At the r²SCAN level, cubic Lu3FeSb (Pm-3m) shows an incompressibility of 63 GPa.
According to N12, cubic Mg3AsCl3 (Pm-3m) has a C44 of 33.30 GPa, a Poisson's ratio (Voigt–Reuss–Hill average) of 0.228, a longitudinal wave speed cL in a polycrystal of 5.795 km/s, a polycrystalline shear wave velocity of 3.438 km/s and a θD from elastic constants of 414.7 K.
According to HISS, trigonal MoPt2Au2 (P-3m1) (+1% strain applied along the [1-100] axis) has an average DOS within approximately ±0.2 eV of the Fermi level of 0.522 states/eV per atom, an E_strained − E_unstrained of 1.490 meV per atom and a uniaxial stress (tension positive) of 2.392 GPa.
In experiments on ErPdSb (F-43m), the band gap is 0.28 eV (polycrystal, Arrhenius slope of high-temperature resistivity). According to HSE, half-Heusler ErPdSb (remark: doubtful) has a computed energy gap of 0.26 eV.
At the v2-sregTM level, tetragonal Ti3In (I4/mmm) (+2% strain applied along the [001] axis) shows an average DOS within approximately ±0.2 eV of the Fermi level of 0.913 states/eV per atom and an average electron speed at the Fermi level of 2.485 10⁵ m/s.
At the SG4 level, tetragonal HfTaV2Ge2 (P4mm) shows an average DOS within approximately ±0.2 eV of the Fermi level of 0.405 states/eV per atom.
According to HSE, trigonal CaLaNi2As2 (P-3m1) has an average DOS within approximately ±0.2 eV of the Fermi level of 0.228 states/eV per atom.
At the r²SCAN level, monoclinic HgZn2CdSSe3 (Cm) ((001) in-plane biaxial strain of -0.75%) shows a computed Eg^dir of 0.775 eV.
According to HSE, orthorhombic WMoIrCo (Pmmm) has a frequency of the lowest Γ-point optical mode (negative values denote imaginary frequencies) of 126.0 1/cm.
Experimentally, unstrained In2O3 (R-3c) has a volume of 12.61 Å³/atom (diffraction). According to HSE, In2O3 (C2/m) (+3% uniaxial strain along [100]) has a cell volume per atom of 12.4 Å^3/atom.
At the LDA level, Ca4Cu4Sb3As (I4mm) shows a cell volume per atom of 20.5 Å^3/atom.
At the r2SCAN+D3(BJ)-ATM level, monoclinic Y2TeSeF2 (C2/m) (remark: doubtful) shows an orientationally averaged electronic relative permittivity εr,∞ of 5.813 and a directionally averaged long-wavelength refractive index of 2.411.
According to r²SCAN, trigonal MgCd2S3 (P-3m1) ((0001) in-plane biaxial strain of -0.5%) has an out-of-plane strain normal to (0001) of 0.386 %.
According to GGA-PBEsol, tetragonal ZrCu2Si2 (I4/mmm) has an average DOS within approximately ±0.2 eV of the Fermi level of 0.253 states/eV per atom, a Voigt–Reuss–Hill shear modulus of 75.63 GPa, an aggregate Young's modulus Y (VRH) of 195.8 GPa, a C11 of 242.4 GPa, a C12 of 106.4 GPa and a C13 of 117.5 GPa.
At the r²SCAN level, triclinic Li2InScSe3S (P1) shows a computed Eg^dir of 2.825 eV.
At the r²SCAN level, tetragonal W2NbIr (P42/mmc) shows a computed energy gap of 0.00 eV.
At the HSE level, cubic ZnO2 (Pa-3) ((001) in-plane biaxial strain of +1%) (remark: without LO-TO splitting) shows a highest optical phonon frequency at Γ of 966 1/cm.
At the r²SCAN level, In6WO12 (R-3) (remark: without LO-TO splitting) shows a highest optical phonon frequency at Γ of 819 1/cm.
At the r2SCAN+D3(BJ)-ATM level, cubic Ba2HfPtO6 (Fm-3m) (remark: doubtful) shows a me* of 0.47 m_0.
According to HSE, orthorhombic Ge2SiN4 (Imma) ((001) in-plane biaxial strain of -1.5%) has a computed Eg^dir of 3.772 eV.
According to r²SCAN, tetragonal HfAu4 (I4/m) (remark: without LO-TO splitting) has a highest optical phonon frequency at Γ of 137 1/cm.
According to r²SCAN, monoclinic La4Se3SCl4 (Pm) (biaxially strained by +2.4% in the (001) plane, cell otherwise fixed) has a static k value of 24.1.
At the B3LYP level, PbCd3Se2S2 (C2) (+1.5% shear strain between [001] and [010]) shows a computed energy gap of 2.61 eV.
According to LDA, cubic TiMnCoSn (F-43m) ((001) in-plane biaxial strain of +3%) has a cell volume per atom of 13.5 Å^3/atom.